Simulation summary

With LDA, we obtain for NaBeP in P-6m2 a computed band gap E$_g$ of 0.52 eV. Calculations on Sr$_2$Au$_2$MgO$_2$Se$_2$ in I4/mmm with PBEsol yield an average volume per atom of 17.8 Å³/atom. With r2SCAN, we obtain for Pt2Mo-type VNi$_2$ in Immm an average volume per atom of 11.1 Å³/atom. When VNi2 (Immm) is measured, the volume is 11.57 Å³/atom (diffraction). Calculations on Ba$_2$Y$_2$AsP in Imma (at the lattice parameters of Ba$_2$Sc$_2$AsP) with r2SCAN (remark: without LO-TO splitting) yield a highest-frequency Γ mode without LO–TO splitting of 259 cm^-1. Calculations on PH2F3 in Cmcm (at 2 GPa) with HSE06+D3 yield an average volume per atom of 10.4 Å³/atom. Calculations on Mn$_2$F$_3$I in Cm with HSE06+D3 (remark: not the ground state) yield an average volume per atom of 23.4 Å³/atom. Calculations on Mn$_2$Pt$_3$ in I4/mmm with HSE06 (remark: not the ground state) yield a ΔE$_f$ of -0.66 eV/atom. With MACE-MPA-0 (machine-learned potential), we obtain for Sc$_6$WO$_{12}$ in R$\bar{3}$ (at the lattice parameters of Ti$_6$WO$_{12}$) (remark: without LO-TO splitting) a highest-frequency Γ mode without LO–TO splitting of 919 cm^-1. With PBEsol, we obtain for ZnBr3 in C2 a harmonic average of the effective mass of holes over crystal directions of 1.892 m_0, a Hill-averaged shear modulus G$_H$ of 3.98 GPa, an isotropic Young's modulus in the Voigt–Reuss–Hill (VRH) scheme of 9.49 GPa, a ν (Hill average) of 0.192 and a polycrystalline longitudinal elastic wave velocity v$_l$ of 1.642 km s⁻¹. With HSE06, we obtain for Ge$_2$SSe$_2$Te in P3m1 an average DOS within approximately ±0.2 eV of the Fermi level of 0.259 states/eV per atom. With r2SCAN+D3(BJ), we obtain for H$_2$ScBr$_5$ in P1 (remark: without LO-TO splitting) a highest-frequency Γ mode without LO–TO splitting of 1422 cm^-1. With PBEsol, we obtain for Rb$_2$CdGeSe$_4$ in I$\bar{4}$2m a stiffness matrix element C13 of 8.89 GPa, a stiffness matrix element C33 of 69.62 GPa, a stiffness matrix element C44 of 7.62 GPa, a ν (Hill average) of 0.288, a polycrystalline longitudinal elastic wave velocity v$_l$ of 2.752 km s⁻¹ and a v$_t$ (polycrystal) of 1.502 km s⁻¹. Calculations on ordered Hf$_{0.5}$Ti$_{0.5}$Ge in P2/m with PET-OMat-S (machine-learned potential) yield a lowest optical phonon frequency at Γ (imaginary shown as negative) of 70.86 cm^-1. Calculations on YIn3O6 in R3 with LDA (remark: doubtful: it includes the strain energy of another functional's geometry) yield a ΔE$_f$ of -2.41 eV/atom. Calculations on Bi2InTe2Se2Cl in Cm with r2SCAN (remark: doubtful: it relaxed to a cell whose proportions differ from the given one's by over 8%) yield a mean high-frequency relative permittivity of 11.22 and an orientationally averaged refractive index in the long-wavelength limit of 3.350. With LDA, we obtain for Cs$_4$TlI$_4$Cl in I4 (-1.6% [100] uniaxial strain) an average volume per atom of 47.4 Å³/atom.